Calculated properties

GGA-PBEsol predicts that GaCa$_{2}$Ge in Amm2 (remark: without LO-TO splitting) has a highest-frequency Γ mode without LO–TO splitting of 213 cm^-1.

GGA-PBEsol predicts that AlB$_{4}$P$_{3}$As$_{2}$ in R3m (remark: without LO-TO splitting) has a highest-frequency Γ mode without LO–TO splitting of 760 cm^-1.

r²SCAN+D3(BJ) predicts that AuAsS2 in Pm (remark: without LO-TO splitting) has a highest-frequency Γ mode without LO–TO splitting of 432 cm^-1.

MACE-MPA-0 (machine-learned potential) gives Ga$_{2}$Co$_{2}$ZrLa in P-3m1 (remark: without LO-TO splitting) a highest-frequency Γ mode without LO–TO splitting of 186 cm^-1.

SevenNet-l3i5 (machine-learned potential) gives NbMo$_{2}$Si$_{2}$ in P4/mbm (remark: without LO-TO splitting) a highest-frequency Γ mode without LO–TO splitting of 407 cm^-1.

MACE-MPA-0 (machine-learned potential) gives ordered HfTa$_{0.5}$Nb$_{0.5}$N$_{2}$ in P3m1 (remark: without LO-TO splitting) a highest-frequency Γ mode without LO–TO splitting of 624 cm^-1.

r²SCAN gives IrAgS$_{2}$ in R3m (keeping the KIrS$_{2}$ lattice) (remark: without LO-TO splitting) a highest-frequency Γ mode without LO–TO splitting of 307 cm^-1.

GGA-PBEsol predicts that LuBr$_{2}$I in Cmcm (remark: without LO-TO splitting) has a highest-frequency Γ mode without LO–TO splitting of 174 cm^-1.

r²SCAN gives Sn$_{2}$CaS$_{3}$ in P-3m1 (remark: without LO-TO splitting) a highest-frequency Γ mode without LO–TO splitting of 259 cm^-1.

vdW-DF-C09 predicts that Al$_{2}$Co in Fm-3m (remark: without LO-TO splitting) has a highest-frequency Γ mode without LO–TO splitting of 334 cm^-1.

GGA-PBEsol gives Al$_{5}$CuHf in P4/mmm (remark: without LO-TO splitting) a highest-frequency Γ mode without LO–TO splitting of 337 cm^-1.

WC gives Li$_{2}$RbAs in R-3m (remark: without LO-TO splitting) a highest-frequency Γ mode without LO–TO splitting of 442 cm^-1.

GGA-PBEsol predicts that spinel CdIn2O4 in Fd-3m (-1% uniaxial strain along [001]) (remark: without LO-TO splitting) has a highest-frequency Γ mode without LO–TO splitting of 583 cm^-1.

GGA-PBEsol gives Nb$_{2}$MgO$_{5}$ in Cmcm (remark: without LO-TO splitting) a highest-frequency Γ mode without LO–TO splitting of 921 cm^-1.

In experiments on ZrO2 (monoclinic, P21/c), the highest zone-centre phonon is 757 cm⁻¹ (highest Raman-active mode, Raman spectroscopy). PET-OMat-S (machine-learned potential) gives cubic zirconia in Fm-3m (remark: without LO-TO splitting) a highest-frequency Γ mode without LO–TO splitting of 545 cm^-1.

r²SCAN gives Pb$_{4}$YSr in I-4m2 (remark: without LO-TO splitting) a highest-frequency Γ mode without LO–TO splitting of 127 cm^-1.

HSE gives Ca2MgN2 in C2/m (+1% biaxial strain in the (001) plane, other dimensions held) (remark: without LO-TO splitting) a highest-frequency Γ mode without LO–TO splitting of 570 cm^-1.

LDA+U gives Rb3CuI2 in Immm (+1.5% biaxial strain in the (001) plane, other dimensions held) (remark: without LO-TO splitting) a highest-frequency Γ mode without LO–TO splitting of 86 cm^-1.

As measured, TaAs (I41md) has a highest zone-centre phonon of 260.9 cm⁻¹ (non-centrosymmetric body-centred tetragonal, single crystal, 300 K, polarized Raman scattering). PET-OMat-S (machine-learned potential) predicts that TaAs (tantalum arsenide) in I4$_{1}$md (remark: without LO-TO splitting) has a highest-frequency Γ mode without LO–TO splitting of 254 cm^-1.

r²SCAN gives Ca$_{2}$GeTe$_{2}$F$_{2}$ in P-4m2 (remark: without LO-TO splitting) a highest-frequency Γ mode without LO–TO splitting of 292 cm^-1.

HSE predicts that Ta2IrAl3 in P63/mmc (remark: without LO-TO splitting) has a highest-frequency Γ mode without LO–TO splitting of 543 cm^-1.

GGA-PBEsol gives Zn$_{3}$Pb$_{2}$S$_{2}$Se$_{3}$ in R3m (remark: without LO-TO splitting) a highest-frequency Γ mode without LO–TO splitting of 278 cm^-1.

GGA-PBEsol gives BaAs$_{2}$Sb in C2/m (remark: without LO-TO splitting) a highest-frequency Γ mode without LO–TO splitting of 228 cm^-1.

r²SCAN predicts that GaCsH$_{4}$ in F-43m (remark: without LO-TO splitting) has a highest-frequency Γ mode without LO–TO splitting of 1850 cm^-1.